## chalcopyrite LiInTe2 (I-42d)
PBE+D3(BJ) results
hole mass (harmonic mean over directions): 0.320 m_e

## tetragonal TaSiC2 (P-4m2)
DFT-PBE results
resistivity times mean free path, ρλ (in the basal plane): 9.505 10⁻¹⁶ Ω m²
resistivity times mean free path, ρλ (along c): 14.49 10⁻¹⁶ Ω m²
shear modulus (Hill average): 62.24 GPa
Young's modulus (Hill average): 168.6 GPa
elastic constant C11: 344.6 GPa
elastic constant C12: 89.15 GPa

## B1 LuS
DFT (LDA) results
volume: 18.2 Å³/atom
expt.: volume 18.85 Å³/atom (diffraction)

## AuCu3-type ScIn3
DFT (LDA) results
density of states within about 0.2 eV of the Fermi level: 0.500 states/eV per atom
shear modulus (Hill average): 31.50 GPa
Young's modulus (Hill average): 82.81 GPa
elastic constant C11: 118.6 GPa
elastic constant C12: 52.35 GPa
elastic constant C44: 30.46 GPa

## tetragonal PbRu2SnO6 (P4/mmm)
DFT-r2SCAN results
spin polarisation near the Fermi level: -31.13 %

## rhombohedral BiGaSe2Te (R3m)
PBE+D3(BJ) results
density: 7.056 g/cm³
mean distance to the nearest neighbour: 2.797 Å
lattice constant a: 4.044 Å
lattice constant c: 28.14 Å
mean distance from the Bi site to its 6 nearest neighbours: 2.947 Å

## trigonal WMoSe3Te (P3m1), ε_[11-20] = -1.5%, uniaxial
rev-vdW-DF2 results
hole mass (harmonic mean over directions): 1.254 m_e
energy relative to the unstrained cell: 2.684 meV/atom
uniaxial stress, positive in tension: -2.597 GPa

## tetragonal Ba3ZnP2Te (P4/mmm)
revTPSS results
remark: doubtful: the gap is so narrow that the bands may be inverted
hole mass (harmonic mean over directions): 0.385 m_e

## tetragonal ZrO2, +3% axial strain along [110] at fixed cross-section
DFT-PBEsol results
static dielectric constant: 113.5
expt.: unstrained ZrO2 (tetragonal, P42/nmc): static permittivity 26 (ceramic, 298 K, at 100 kHz)

## hexagonal Ho3Fe6Ni2Ga (P63/mmc)
DFT-PBE results
volume: 15.2 Å³/atom

## tetragonal FePtPd6 (P4/mmm)
MACE-MPA-0 (machine-learned potential) results
remark: without LO-TO splitting
highest zone-center phonon: 210 cm-1

## cubic perovskite NdAlO3 (Pm-3m), in the GdAlO3 lattice
DFT-PBE results
magnetic moment: 0.60 μB/atom